At the r2SCAN+D3(BJ) level, wolframite-type MgWO4 ([100]–[010] shear strain: +3.38%) shows a lowest optical phonon at the zone centre (negative if imaginary) of 101.4 cm⁻¹, a mean electronic relative permittivity of 4.106 and a long-wavelength refractive index (mean over directions) of 2.026. As measured, unstrained MgWO4 (P2/c) has a refractive index of 2.0478 (at 633 nm, middle principal value, prism coupler). At the DFT-LDA level, beta-PbO2 (+2.4% (100) biaxial strain, out-of-plane dimension fixed) shows a lowest optical phonon at the zone centre (negative if imaginary) of 67.98 cm⁻¹. At the HSE06 hybrid DFT level, La3CoSb (Pm-3m) shows a lowest optical phonon at the zone centre (negative if imaginary) of 64.67 cm⁻¹. According to GGA-PBEsol, Ba2ScRuO6 (R-3m) (on the lattice of Ba2LaRuO6) has a lowest optical phonon at the zone centre (negative if imaginary) of -142.5 cm⁻¹. At the r2SCAN meta-GGA level, Ba2ZnGe (Fm-3m) (lattice parameters set to Ba2ZnSn values) shows a lowest optical phonon at the zone centre (negative if imaginary) of 52.45 cm⁻¹. At the GGA-PBEsol level, NaO3 (P21) (+1% uniaxial strain along [001], other dimensions held) shows a lowest optical phonon at the zone centre (negative if imaginary) of 73.41 cm⁻¹. At the GGA-PBEsol level, NiW3B4 (Cm) ([100]–[010] shear strain: +3.6%) shows a lowest optical phonon at the zone centre (negative if imaginary) of 92.79 cm⁻¹. At the SevenNet-l3i5 (machine-learned potential) level, TaVTi4Ga2 (I4/mmm) (remark: doubtful: it relaxed to a cell whose proportions differ from the given one's by over 8%) shows a lowest optical phonon at the zone centre (negative if imaginary) of -39.16 cm⁻¹. At the PET-OMat-S (machine-learned potential) level, Y10PN (P2/m) (+3% (001) biaxial strain, out-of-plane dimension fixed) shows a lowest optical phonon at the zone centre (negative if imaginary) of 35.28 cm⁻¹. According to HSE06 hybrid DFT, AgPt (P4/nmm) (lattice parameters set to RuPt values) has a lowest optical phonon at the zone centre (negative if imaginary) of 106.8 cm⁻¹. At the r2SCAN meta-GGA level, Li6S2Se (I4/mmm) (-0.75% biaxial strain in the (001) plane) shows a lowest optical phonon at the zone centre (negative if imaginary) of 122.9 cm⁻¹, a mean electronic relative permittivity of 3.769, a long-wavelength refractive index (mean over directions) of 1.942 and a birefringence (extraordinary less ordinary index) of 0.003. According to rVV10+SOC, Ga3AlP2Sb2 (Cmm2) (+4.5% uniaxial strain along [001]) has a lowest optical phonon at the zone centre (negative if imaginary) of 64.54 cm⁻¹. At the GGA-PBEsol level, BaLaTe2 (R-3m) shows a lowest optical phonon at the zone centre (negative if imaginary) of 86.32 cm⁻¹. At the GGA-PBEsol level, HfTiMoCo (P4mm) shows a lowest optical phonon at the zone centre (negative if imaginary) of 106.6 cm⁻¹. At the GGA-PBEsol level, Cd2Mg3ZnO6 (P1) shows a lowest optical phonon at the zone centre (negative if imaginary) of 73.85 cm⁻¹. At the GGA-PBEsol level, BaMgCu2V2O8 (P-3) shows a lowest optical phonon at the zone centre (negative if imaginary) of 80.55 cm⁻¹, a mean electronic relative permittivity of 5.897 and a long-wavelength refractive index (mean over directions) of 2.428. According to r2SCAN meta-GGA, Ca6ZrSe8 (Fm-3m) ((001) in-plane biaxial strain of -1.5%) has a lowest optical phonon at the zone centre (negative if imaginary) of 76.36 cm⁻¹. At the r2SCAN meta-GGA level, Ca4ZnO5 (I4) shows a lowest optical phonon at the zone centre (negative if imaginary) of 102.6 cm⁻¹. According to r2SCAN meta-GGA, SiGeN2O (P1) ((001) in-plane biaxial strain of +1.5%) has a lowest optical phonon at the zone centre (negative if imaginary) of 150.8 cm⁻¹. According to HSE06 hybrid DFT, LiBiF6 (P312) has a lowest optical phonon at the zone centre (negative if imaginary) of 109.7 cm⁻¹. According to r2SCAN+D3(BJ), InSiTe3 (P-31m) (-0.8% uniaxial strain along [1-100]) has a lowest optical phonon at the zone centre (negative if imaginary) of 38.34 cm⁻¹. According to PET-MAD-S 1.6 (machine-learned potential), AgCuZnSiSe4 (I-4) (-0.5% biaxial strain in the (100) plane) has a lowest optical phonon at the zone centre (negative if imaginary) of 45.48 cm⁻¹. According to GGA-PBEsol, EuTi2Ir2 (I4/mmm) has a lowest optical phonon at the zone centre (negative if imaginary) of 87.23 cm⁻¹. At the r2SCAN meta-GGA level, AgTaSe3 (Cmcm) shows a lowest optical phonon at the zone centre (negative if imaginary) of 27.08 cm⁻¹. According to MACE-MPA-0 (machine-learned potential), LiAgHgSiSe3Te (P1) has a lowest optical phonon at the zone centre (negative if imaginary) of 24.47 cm⁻¹. According to GGA-PBEsol, D019 Fe3Ga ((10-10) in-plane biaxial strain of -1.6%) has a lowest optical phonon at the zone centre (negative if imaginary) of 133.8 cm⁻¹. According to PET-OMat-S (machine-learned potential), Ca2CuNiGe2 (P-4m2) has a lowest optical phonon at the zone centre (negative if imaginary) of 66.78 cm⁻¹. At the PET-OMat-S (machine-learned potential) level, CuTiGe (I4/mmm) shows a lowest optical phonon at the zone centre (negative if imaginary) of 115.4 cm⁻¹. At the r2SCAN+D3(BJ) level, NbN2F4 (P-1) shows a lowest optical phonon at the zone centre (negative if imaginary) of 21.68 cm⁻¹. At the MACE-MPA-0 (machine-learned potential) level, KSeO2F (P21/m) (+1.6% [100] uniaxial strain) shows a lowest optical phonon at the zone centre (negative if imaginary) of 38.98 cm⁻¹. According to GGA-PBEsol, CdSc2O (R3m) has a lowest optical phonon at the zone centre (negative if imaginary) of 84.57 cm⁻¹, a resistivity from phonons at 300 K (in the basal plane) of 37.40 μΩ cm, a resistivity from phonons at 300 K (along c) of 176.6 μΩ cm, an electron-phonon coupling constant λ of 0.440 and an electrons' mean free path at 300 K of 3.856 nm. At the HSE06 hybrid DFT level, Sc2ZrN3 (Immm) (-0.5% uniaxial strain along [010]) shows a lowest optical phonon at the zone centre (negative if imaginary) of 218.1 cm⁻¹.